When unstrained CdTe (F-43m) is measured, the thermal conductivity is 5.714 W/(m K) (295 K, photopyroelectric). Within GGA-PBEsol, cubic CdTe (-2% uniaxial strain along [111]) (remark: doubtful) is found to have a mean lattice thermal conductivity at 300 K of 6.055 W/(m K) and a mean lattice thermal conductivity at 300 K with a single isotope of each element of 6.205 W/(m K).
In the lab, O2 Os1 (P42/mnm) shows a resistivity of 60 μΩ cm (single crystal, 300 K, approximate value) and a resistivity of 60 μΩ cm (300 K). Within r²SCAN, O2 Os1 (space group No. 136) is found to have a resistivity from phonons at 300 K (in the basal plane) of 17.44 μΩ cm, a resistivity from phonons at 300 K (along c) of 23.19 μΩ cm, an electron-phonon coupling constant λ of 0.320 and an electrons' mean free path at 300 K of 10.68 nm.
Within GGA-PBE, TiRhAl2 (space group P4/mmm) is found to have a formation energy of -0.63 eV per atom.
HfSiC2 (space group P3m1) was studied in DFT-LDA, where its hole mass (harmonic mean over directions) equals 0.786 m_e, its shear modulus (Hill average) equals 64.00 GPa, its Young's modulus (Hill average) equals 171.6 GPa, its elastic constant C11 equals 298.9 GPa and its elastic constant C12 equals 106.2 GPa.
Experiment gives Zr3Si (P42/n) a formation enthalpy of -52 kcal/mol (single crystal, 298.15 K). Zr3Si (space group Pm-3m) was studied in GGA-PBE (remark: doubtful: it includes the strain energy of another functional's geometry), where its formation energy equals -0.36 eV per atom.
Au1 In1 Pd2 Sn2 (space group No. 164) was studied in GGA-PBEsol, where its density of states within about 0.2 eV of the Fermi level equals 0.372 states/eV per atom, its Drude plasma energy (mean over directions) equals 6.744 eV, its Drude plasma energy (in the basal plane) equals 6.849 eV, its Drude plasma energy (along c) equals 6.528 eV, its resistivity times mean free path, ρλ (mean over directions) equals 10.28 10⁻¹⁶ Ω m² and its resistivity times mean free path, ρλ (in the basal plane) equals 10.05 10⁻¹⁶ Ω m².
Within GW (G0W0 from LDA), Al3 As1 Sb2 (space group No. 156) (+1.5% uniaxial strain along [0001]) is found to have a calculated band gap of 0.74 eV.
Ag1 Cu1 Ru1 (space group No. 156) was studied in PET-OMat-S (machine-learned potential), where its lowest optical phonon at the zone centre (negative if imaginary) equals 74.81 cm⁻¹.
N3 Rb1 (space group No. 123) (+3% biaxial strain in the (100) plane) was studied in r²SCAN, where its volume equals 20.3 Å³ per atom.
Within revPBE+D3(BJ), ringwoodite (Mg2SiO4) (+2.4% uniaxial strain along [001]) is found to have an electron effective mass of 0.39 electron masses.
Within WC, MgAgAs-type ScAuSn (remark: doubtful: the gap is so narrow that the bands may be crossed or inverted) is found to have a calculated band gap of 0.14 eV.
tetragonal LiBO2 (+0.75% biaxial strain in the (001) plane) was studied in PW91, where its energy relative to the unstrained cell equals 0.470 meV/atom and its mean in-plane stress, positive in tension equals 1.657 GPa.
Ag1 Ir1 Mo1 Ru1 (space group No. 156) (on the lattice of RuIrAgCu) was studied in DFT-LDA, where its calculated band gap equals 0.00 eV.
Al1 Cu1 Ti2 (space group No. 139) was studied in PET-MAD-S 1.6 (machine-learned potential) (remark: without LO-TO splitting), where its highest zone-center phonon equals 375 cm⁻¹.
Ba3 Cd1 O4 (space group No. 221) was studied in GGA-PBEsol, where its elastic Debye temperature equals 298.3 K.
In experiments on unstrained ZnAl2O4 (Fd-3m), the volume is 9.44 Å³/atom (diffraction). gahnite (ZnAl2O4) (+1.6% uniaxial strain along [001]) was studied in PBEsol+D3, where its volume equals 9.5 Å³ per atom.